PBEsol run on K2MnS2 (Ibam, orthorhombic), same cell size and shape as Rb2MnS2 finished: total magnetic moment per atom = 1.0 μ_B/atom
PBEsol run on Ba2O6ScTa (P4/mmm, tetragonal) finished: heat of formation = -3.3 eV atom⁻¹
MACE-MPA-0+D3(BJ) (machine-learned potential) run on sodium peroxide (NaO) (P-62m, hexagonal) finished: heat of formation = -1.3 eV atom⁻¹; vs measured: formation enthalpy = -510.9 kJ/mol for Na2O2 (298 K)
PET-OMat-S (machine-learned potential) run on cubic CaTiO3 (Pm-3m) finished: lowest q = 0 optical phonon frequency ν_opt (minus sign if imaginary) = -144.8 1/cm
LDA run on 24R-silicon carbide finished: conduction-band effective mass = 0.44 m₀; vs measured: SiC (α, P63mc): electron mass = 0.6 m_e (averaged effective mass)
r2SCAN+D3(BJ) run on PtTe4Ti (P2/m, monoclinic), under an applied pressure of 4 GPa finished: electronic DOS in a window of about ±0.2 eV centered on the Fermi energy = 0.484 states/eV per atom
PBEsol run on FeNi6Pt (P4/mmm, tetragonal), biaxially strained by -3% in the (001) plane finished: perpendicular strain ε_⊥ along the (001) normal = 3.454 %
vdW-DF-cx run on MoSSe (P-6m2, hexagonal) finished: computed electronic band gap = 0.7 eV; vs measured: MoSSe (Janus 1H monolayer, P3m1): optical gap = 1.75 eV (monolayer, 77 K, photoluminescence)
PBEsol+D3(BJ) run on potassium fluoride (KF) (Fm-3m, cubic), +2.4% biaxial strain in (001), no Poisson relaxation (remark: without LO-TO splitting) finished: highest phonon wavenumber at q = 0 (without LO–TO splitting) = 209 1/cm; vs measured: unstrained KF (Fm-3m): highest zone-centre phonon = 185.8 cm⁻¹
PET-OMat-S+D3(BJ) (machine-learned potential) run on Hf3S5Se (P3m1) finished: heat of formation = -1.6 eV atom⁻¹
PBE run on Mn2P12W (C2/c, monoclinic) finished: maximum atom-resolved spin moment = 0.000 μ_B
PET-OMat-S (machine-learned potential) run on Ag3BaGa4 (P4/mmm, tetragonal) finished: lowest q = 0 optical phonon frequency ν_opt (minus sign if imaginary) = 30.73 1/cm
PBEsol run on PtRu2 (Immm, orthorhombic) finished: electronic DOS in a window of about ±0.2 eV centered on the Fermi energy = 0.778 states/eV per atom, average Fermi velocity = 5.062 10⁵ m/s, ħω_p (directional average) = 7.001 eV, directionally averaged resistivity–mean free path product = 6.316 10⁻¹⁶ Ω m²
PBEsol run on Al4AsP2Sb (Pmm2, orthorhombic), uniaxial ε_[010] = +2%, ε_⊥ = 0 finished: lowest q = 0 optical phonon frequency ν_opt (minus sign if imaginary) = 69.85 1/cm
MACE-MPA-0 (machine-learned potential) run on α-zinc chloride finished: volume = 30 Å³/atom; vs measured: ZnCl2 (P21/c): volume = 25.33 Å³/atom (diffraction)
PBEsol run on N2NbTa (Imm2, orthorhombic) finished: volume = 11 Å³/atom
HSE06 run on Sb3Te6Y, two-dimensional structure finished: computed electronic band gap = 1.3 eV
PBEsol run on InGa2P3 (P3m1), +1.5% biaxial strain in the (0001) plane (remark: doubtful) finished: average high-frequency dielectric constant = 11.49, orientationally averaged refractive index in the long-wavelength limit = 3.390
PBE run on In3PSb2 (I-4m2, tetragonal), biaxially strained by +1% in the (001) plane finished: E_strained − E_unstrained = 1.245 meV per atom, ⟨σ_∥⟩ (tension positive) = 0.599 GPa
PBEsol run on fluorite CdF2 (Fm-3m), -3% uniaxial strain along [110] finished: D_calc = 6.395 g/cm^3, average nearest-neighbor distance ⟨d_NN⟩ = 2.304 Å, shortest F nearest-neighbour distance = 2.304 Å, longest F–neighbour distance in the first coordination sphere = 2.362 Å, average strain perpendicular to the loading direction = 1.245 %; vs measured: unstrained CdF2 (fluorite, Fm-3m): density = 6.34 g/cm³ (single crystal, 297.65 K)
LDA run on S7SeSnW3 (P3m1, trigonal) (remark: doubtful: it includes the strain energy of another functional's geometry) finished: heat of formation = -0.7 eV atom⁻¹
r2SCAN run on O6TiY3 (P-62m, hexagonal), +2.25% biaxial strain in (0001), no Poisson relaxation finished: total magnetic moment per atom = 0.1 μ_B/atom
PET-OMat-S (machine-learned potential) run on Mn3NSn (R-3m, rhombohedral) (remark: doubtful) finished: volume = 12 Å³/atom
PBEsol run on C13Si3 (P3m1, trigonal) finished: D_calc = 3.451 g/cm^3, average nearest-neighbor distance ⟨d_NN⟩ = 1.627 Å, unit-cell parameter a = 2.580 Å, lattice parameter c = 20.06 Å, average distance from the C site to its 4 nearest neighbors = 1.601 Å
PBEsol run on nickel orthotellurate (Ni3TeO6) (R3, rhombohedral), biaxially strained by -1% in the (0001) plane finished: unit-cell parameter a = 5.018 Å, lattice parameter c = 13.90 Å, D_calc = 6.571 g/cm^3, average nearest-neighbor distance ⟨d_NN⟩ = 1.978 Å, shortest Ni nearest-neighbour distance = 1.983 Å, longest Ni–neighbour distance in the first coordination sphere = 2.118 Å; vs measured: unstrained Ni3TeO6 (R3): a = 5.106, c = 13.762 Å (295 K, X-ray powder diffraction)
PET-OMat-S (machine-learned potential) run on wurtzite magnesium selenide finished: heat of formation = -1.3 eV atom⁻¹; vs measured: MgSe (phase not stated): formation enthalpy = -65.2 kcal/mol, or -1.41 eV/atom (298 K)
PBE run on As4Ga4InP (Cm, monoclinic) finished: volume = 24 Å³/atom
MACE-MPA-0 (machine-learned potential) run on Hf2NbS8Zr (P-4m2, tetragonal) finished: heat of formation = -1.1 eV atom⁻¹
PBEsol run on CN2Ti3 (P-3m1, trigonal), same cell size and shape as Hf3CN2 finished: electronic DOS in a window of about ±0.2 eV centered on the Fermi energy = 0.496 states/eV per atom
PBE run on face-centered cubic cobalt, +1.5% [111] uniaxial strain finished: volume = 11 Å³/atom; vs measured: unstrained Co (Fm-3m): volume = 11.17 Å³/atom (diffraction)
PBEsol run on yttrium scandate (YScO3) (P3m1, trigonal) finished: heat of formation = -3.6 eV atom⁻¹
PBE run on Ba2TiRuO6 (P4/mmm) finished: heat of formation = -2.4 eV atom⁻¹